Calculated properties

Cs3YbF6 (space group Fm-3m) / r2SCAN+rVV10 / V/N 23.4 A^3/atom
L10 FeNi / PW91 / V/N 11.3 A^3/atom; vs expt.: volume = 11.49 Å³/atom (diffraction)
CuNbO₃ (space group R3c, #161) / SevenNet-0 (machine-learned potential) / V/N 11.5 A^3/atom; vs expt.: CuNbO3 (C2/m): volume = 13.54 Å³/atom (diffraction)
NiAs-type ScTe (space group P6₃/mmc, #194) / PET-MAD-S 1.6 (machine-learned potential) / V/N 25.8 A^3/atom
TaNbP₂ (space group Imm2, #44) / PBE / V/N 16.0 A^3/atom
RbOH (space group Cmcm, #63), +1% equibiaxial strain in (001) / revPBE (remark: doubtful: it relaxed to a cell whose proportions differ from the given one's by over 8%) / V/N 21.4 A^3/atom
Ti₅Nb (space group Pmmm, #47) / optB88-vdW / V/N 17.3 A^3/atom
MgGeN₂ (space group R-3m, #166) / PBEsol / V/N 9.5 A^3/atom
InGa₆Sb₇ (space group R3m, #160), ε_[11-20] = +2%, uniaxial / PBE / V/N 31.2 A^3/atom
LiCu₄PAs₂ (space group P4/mmm, #123) / PBEsol / V/N 18.9 A^3/atom
rock-salt TiN (space group Fm-3m) / r2SCAN / V/N 9.5 A^3/atom; vs expt.: volume = 9.51 Å³/atom (diffraction)
Ag₅Cl₄Br (space group C2/m, #12) / MACE-MPA-0 (machine-learned potential) / V/N 22.8 A^3/atom
CdAu₃ (space group Pm-3m, #221) / PBE / V/N 18.7 A^3/atom; vs expt.: CdAu3 (P4/mmm): volume = 17.46 Å³/atom (diffraction)
Ti₂Ta₃C₅ (space group C2/m, #12) / PBE / V/N 10.8 A^3/atom
InGaN₂ (space group R3m, #160) / MACE-MPA-0 (machine-learned potential) / V/N 13.8 A^3/atom
Nb₂Mo₃ (space group C2/m, #12), ε_[100] = +2%, uniaxial / MACE-MPA-0 (machine-learned potential) / V/N 16.7 A^3/atom